In the lab, In2CaS4 (Fd-3m) shows a band gap of 1.98 eV. Calculations on In2CaS4 (space group Pnma, No. 62) with hybrid DFT (HSE06) yield a calculated band gap of 2.6 eV.
Calculations on CdLuCsTe3 (space group Cmcm, No. 63) with HSEsol yield a calculated band gap of 2.1 eV.
Calculations on W7MnS16 (space group P-6m2, No. 187) with HSE06+D3 yield a calculated band gap of 0.0 eV.
Calculations on CaBaO2 (space group Pnma, No. 62) with hybrid DFT (HSE06) yield a calculated band gap of 4.3 eV.
Calculations on FeGaTeO6 (space group P-31c) with hybrid DFT (HSE06) yield a calculated band gap of 3.5 eV.
Calculations on CaCs2H4 (space group I4/mmm, No. 139) with an optimally tuned hybrid with spin-orbit coupling yield a calculated band gap of 5.6 eV.
With hybrid DFT (HSE06), we obtain for TiLi5P3 (space group P2_1/c, No. 14) a calculated band gap of 1.6 eV.
With hybrid DFT (HSE06), we obtain for Y16Zr15SiO56 (space group R-3m) a calculated band gap of 4.2 eV.
With r2SCAN+D4, we obtain for Th2CI3 (space group Pbcn, No. 60) a calculated band gap of 0.3 eV.
Calculations on RuPb7Rb24F48 (space group P-1, No. 2) with hybrid DFT (HSE06) yield a calculated band gap of 1.4 eV.
Calculations on MnCaI4 (space group C2/m, No. 12) with hybrid DFT (HSE06) yield a calculated band gap of 3.9 eV.
Calculations on SnInLi5 (space group R3m, No. 160) with DFT (r2SCAN) yield a calculated band gap of 0.0 eV.
As measured, GeSe (Pnma) has a band gap of 1.08 eV (powder, optical reflectance). With DFT (r2SCAN), we obtain for rock-salt GeSe (space group Fm-3m, No. 225) a calculated band gap of 0.0 eV.
With hybrid DFT (HSE06), we obtain for CuPrS2 (space group P2_1/c, No. 14) (remark: 4f levels left out) a calculated band gap of 2.0 eV.
Calculations on MgZnSe2 (space group Pmn21) with hybrid DFT (HSE06) yield a calculated band gap of 2.9 eV.
Calculations on SnSi2O6 (space group C2/c) with DD-r2SCANH with spin-orbit coupling yield a calculated band gap of 7.4 eV.